{"formula": "NbSSe", "case": "sheet, two layers, turned 180°, Se over a hollow", "xc": "PBE+D3(BJ)", "lattice constant a [Å]": 3.364, "mean distance to the nearest neighbour [Å]": 2.507, "height between the outermost atoms [Å]": 9.217, "spacing of the two layers' centres [Å]": 5.970}
{"formula": "aluminum vanadate", "sg": "P6_3mc", "xc": "GGA-PBE", "lattice constant a [Å]": 5.672, "lattice constant c [Å]": 9.249, "density [g/cm³]": 1.829, "mean distance to the nearest neighbour [Å]": 1.720, "mean distance from V to its 4 nearest neighbours [Å]": 1.712}
{"formula": "Pb2MnSe2Te", "sg": "P3m1", "xc": "GGA-PBEsol", "lattice constant a [Å]": 4.190, "lattice constant c [Å]": 10.48, "density [g/cm³]": 7.866, "mean distance to the nearest neighbour [Å]": 2.900, "mean distance from Mn to its 6 nearest neighbours [Å]": 2.813}
{"formula": "tungsten ditelluride", "case": "free-standing 2D crystal", "xc": "rev-vdW-DF2", "lattice constant a [Å]": 3.533, "mean distance to the nearest neighbour [Å]": 2.734, "height between the outermost atoms [Å]": 3.641}
{"formula": "Ge1 S4 Sb2", "case": "free-standing 2D crystal, untwisted bilayer, S over a subsurface S site of the other layer", "xc": "rev-vdW-DF2", "lattice constant a [Å]": 3.851, "mean distance to the nearest neighbour [Å]": 2.658, "height between the outermost atoms [Å]": 22.74, "spacing of the two layers' centres [Å]": 12.72}
{"formula": "S2 Si1 Ta2", "case": "free-standing 2D crystal", "xc": "PBE+D3(BJ)", "lattice constant a [Å]": 3.504, "mean distance to the nearest neighbour [Å]": 2.505, "height between the outermost atoms [Å]": 5.921}
{"formula": "Cr1 Fe1 N2", "sg": "P3m1", "xc": "GGA-PBE", "lattice constant a [Å]": 3.022, "lattice constant c [Å]": 5.085, "density [g/cm³]": 5.608, "mean distance to the nearest neighbour [Å]": 1.858, "mean distance from N to its 4 nearest neighbours [Å]": 1.871}
{"formula": "Ge2SbBiSe5", "case": "sheet, two layers, turned 180°, Se over Sb", "xc": "rev-vdW-DF2", "lattice constant a [Å]": 4.046, "mean distance to the nearest neighbour [Å]": 2.825, "height between the outermost atoms [Å]": 29.84, "spacing of the two layers' centres [Å]": 16.32}
{"formula": "indium", "sg": "I4/mmm", "experimental value": "a = 3.253, c = 4.947 Å (In type, tI2, 298 K)", "xc": "GGA-PBE", "remark": "doubtful: the cell's symmetry or starting geometry may have kept it from a lower structure", "lattice constant a [Å]": 3.470, "lattice constant c [Å]": 4.570, "mean distance to the nearest neighbour [Å]": 3.353}
{"formula": "2H-copper scandium oxide", "sg": "P6_3/mmc", "experimental value": "a = 3.215, c = 11.386 Å (290 K, diffraction)", "xc": "GGA-PBEsol", "lattice constant a [Å]": 3.207, "lattice constant c [Å]": 11.32, "density [g/cm³]": 4.627, "mean distance to the nearest neighbour [Å]": 1.890, "mean distance from Sc to its 6 nearest neighbours [Å]": 2.111}
{"formula": "In2Te3", "case": "sheet, two layers, parallel, Te over a deeper Te", "xc": "PBE+D3(BJ)", "lattice constant a [Å]": 4.266, "mean distance to the nearest neighbour [Å]": 2.936, "height between the outermost atoms [Å]": 16.31, "spacing of the two layers' centres [Å]": 9.397}
{"formula": "molybdenum ditelluride", "case": "free-standing 2D crystal, bilayer, 180° twist, Te on top of Te", "xc": "r2SCAN+rVV10", "lattice constant a [Å]": 3.542, "mean distance to the nearest neighbour [Å]": 2.723, "height between the outermost atoms [Å]": 11.44, "spacing of the two layers' centres [Å]": 7.840}